First-principles data

| Crystal | Space group | System | observed | Method | Remark | Result |
|---|---|---|---|---|---|---|
| ordered Ge0.25Si0.75C | Cm | (001) biaxial strain, ε = +1% | - | PBE | - | maximum first-shell C–neighbour separation r_max 1.941 Å; strain component in the direction normal to (001) -0.371 % |
| Mg3As2O8 | P21/c | lattice parameters set to Mg3P2O8 values | - | PBE | - | computed minimum vertical band gap 3.906 eV |
| rutile-type ZrO2 | P42/mnm | (001) biaxial strain, ε = +0.5% | unstrained ZrO2 (P21/c): volume 11.88 Å³/atom (diffraction) | rigid-ion Morse (force field) | - | mean atomic volume 13 Å³/atom |
| hexagonal Rb3Sb | P63/mmc | uniaxial strain ε = -1.5% along [1-100] | Rb3Sb (cubic, Li3Bi type, Fm-3m): band gap 1.0 eV (p-type) | r2SCAN | - | computed minimum vertical band gap 0.630 eV |
| ordered AlIn0.5Ga0.5O3 | R3 | - | - | AM05 | doubtful: it includes the strain energy of another functional's geometry | E_f -2.3 eV per atom |
| BaFe2HfO6 | P4/mmm | - | - | LDA | - | net spin moment 0.4 μB/atom |
| TaWC2 | P4/mmm | (001) biaxial strain, ε = +2.4% | - | r2SCAN | - | mean atomic volume 11 Å³/atom |
| RuCu | P4/mmm | - | - | PBE | - | mean atomic volume 13 Å³/atom |
| AgScV2O6 | P4/mmm | - | - | rSCAN | - | density of states within about 0.2 eV of the Fermi energy 0.306 states/eV per atom; DOS spin polarization near EF 95.81 % |
| ordered W0.5Mo0.5Se2 | P-6m2 | uniaxial strain ε = -2.25% along [0001] | - | optB88-vdW | - | mean atomic volume 21 Å³/atom |
| Bi2Te2S | R-3m | - | volume 32.29 Å³/atom (diffraction) | r2SCAN+rVV10 | - | mean atomic volume 32 Å³/atom |
| CuPt-ordered Ga2AsSb | R3m | - | - | PBE | - | mean atomic volume 27 Å³/atom |
| YSc2N3 | P4/mmm | (100) biaxial strain, ε = +0.75% | - | PBEsol | - | mean atomic volume 12 Å³/atom |
| ordered Zn2Sn0.5Si0.5O4 | I-4 | (110) biaxial strain, ε = -1.5% | - | PET-OMat-S (machine-learned potential) | - | strain energy 3.147 meV atom⁻¹; average in-plane stress (σxx + σyy)/2 (tensile > 0) -2.583 GPa |
| LaLiOS | P4/nmm | - | - | PBE | without LO-TO splitting | highest-frequency Γ mode without LO–TO splitting 499 1/cm |
| Na2Pt | P63/mmc | - | - | PET-OMat-S (machine-learned potential) | - | bulk elastic modulus 29 GPa |
| Sc2InYN4 | Cmmm | - | - | MS2 | - | computed band gap Eg 1.1 eV |
| ZrTe2 | P-3m1 | - | - | LDA | - | density of states within about 0.2 eV of the Fermi energy 0.341 states/eV per atom; average band velocity magnitude at EF 5.347 10⁵ m/s |
| β-Si3N4 | P63/m | -1% biaxial strain in the (10-10) plane | Si3N4 (amorphous): electron mass 0.5 m_e (film, approximate value) | PBE | - | average electron effective mass 0.51 m0 |
| ordered Sn0.5Ge0.25Si0.25O2 | Pmmm | (100) biaxial strain, ε = +1% | - | r2SCAN | - | cell parameter a 2.981 Å; b lattice parameter 6.515 Å; lattice constant c 6.539 Å; density ρ 6.096 g/cm3; mean nearest-neighbor separation 1.925 Å; shortest Si–neighbor distance in the first coordination shell 1.872 Å |
| BaZrS3 | P63/mmc | - | BaZrS3 (Pnma): band gap 1.78 eV (powder, diffuse reflectance) | HSE03 | - | computed band gap Eg 0.3 eV |
| CoNiSi4 | R-3m | - | - | GFN1-xTB (tight binding) | - | mean atomic volume 14 Å³/atom |
| InGaSb2 | P3m1 | - | - | PBE | doubtful | elastic constant C44 18.46 GPa; Poisson's ratio (Voigt–Reuss–Hill average) 0.260; Vickers hardness HV from an empirical formula 3.402 GPa; aggregate compressional wave velocity VP 3.606 km s⁻¹; transverse wave speed cT in a polycrystalline solid 2.053 km s⁻¹; θD^el 211.3 K |
| ordered ZnS0.5Se0.5 | P-4m2 | - | - | PBE | - | ΔE (vs. P3m1 phase) -1.32 meV atom⁻¹ |